Computed values

Within r2SCAN+SOC, Co₂PdSn₄ in R3̄m, No. 166 (under biaxial strain of +0.75% in the (0001) plane) is found to have a N(E) within ~0.2 eV of E_F of 0.594 states/eV per atom, an energy relative to the unstrained structure of 1.227 meV per atom and an average in-plane stress (tensile positive) of 1.395 GPa.
Within HISS, Ag2ZnSiS4 in I-4 (remark: without LO-TO splitting) is found to have a top zone-centre optical mode of 523 1/cm.
RhSbSe in P2₁3, No. 198 (at a pressure of 10 GPa) was studied in PET-OMat-S (machine-learned potential), where its mean atomic volume equals 18.9 Å^3/atom.
MgCd₃HgSeTe₄ in Cm, No. 8 was studied in PET-OMAD-S (machine-learned potential), where its G_VRH equals 12.59 GPa, its Hill-averaged Young's modulus equals 34.23 GPa, its ω_max(Γ) of the simulation cell equals 252.7 1/cm, its energy relative to the composition-weighted average of Cd₄HgSeTe₄ and Mg₄HgSeTe₄ in their Imm2 forms equals 6.097 meV per atom, its ν_H equals 0.359 and its speed of sound (longitudinal, polycrystalline) equals 3.136 km s⁻¹.
Within DFT (LDA), Cs₂PbSb₂ in Ibam, No. 72 is found to have a mean atomic volume of 45.1 Å^3/atom.
Within rev-vdW-DF2, Ti4CN2 in I4/mmm is found to have a N(E) within ~0.2 eV of E_F of 0.614 states/eV per atom.
Within HISS, CoMo₃ in Immm, No. 71 (-0.5% uniaxial strain parallel to [001]) is found to have a computed VBM–CBM gap of 0.00 eV.
Within DFT (r2SCAN), V₃Mo₃Al₂C₄ in P3m1, No. 156 (lattice parameters set to Ta₃Mo₃Al₂C₄ values) is found to have a N(E) within ~0.4 eV of E_F of 0.720 states/eV per atom.
Within DFT (LDA), CdZnS₂ in P3m1, No. 156 (under biaxial strain of -1% in the (0001) plane) is found to have a computed VBM–CBM gap of 1.09 eV.
ZnHg₃S₄ in R3m, No. 160 was studied in Stillinger-Weber (force field), where its G_VRH equals 26.66 GPa, its Hill-averaged Young's modulus equals 71.85 GPa, its elastic stiffness coefficient c11 equals 118.2 GPa, its elastic stiffness coefficient c12 equals 59.72 GPa, its elastic stiffness coefficient c13 equals 57.44 GPa and its elastic stiffness coefficient c33 equals 122.3 GPa.
Within hybrid DFT (HSE06), InGa4P2As3 in R3m (+2.4% biaxial strain in the (0001) plane, other dimensions held) is found to have a computed minimum direct energy gap of 1.028 eV, an energy relative to the unstrained structure of 14.36 meV per atom and an average in-plane stress (tensile positive) of 3.952 GPa.
SnSi₃ in Cm, No. 8 was studied in PET-OMat-S (machine-learned potential), where its ΔE_f equals 0.11 eV/atom.
K₂PtF₄Cl₂ in I4/mmm, No. 139 was studied in DD-RSH-CAM, where its computed minimum direct energy gap equals 6.024 eV.
TiNiCu in I4mm, No. 107 was studied in DFT (r2SCAN), where its N(E) within ~0.2 eV of E_F equals 0.425 states/eV per atom and its avg. Fermi velocity v_F equals 3.835 10⁵ m/s.
Within hybrid DFT (HSE06), YSc₂In₂N₅ in Cm, No. 8 (biaxially strained by +4.5% in the (001) plane, cell otherwise fixed) is found to have a computed minimum direct energy gap of 2.250 eV.
Within DFT (PBEsol), PoO₂ in Fm3̄m, No. 225 is found to have a mean atomic volume of 13.5 Å^3/atom. In the lab, it shows a volume of 14.93 Å³/atom (diffraction).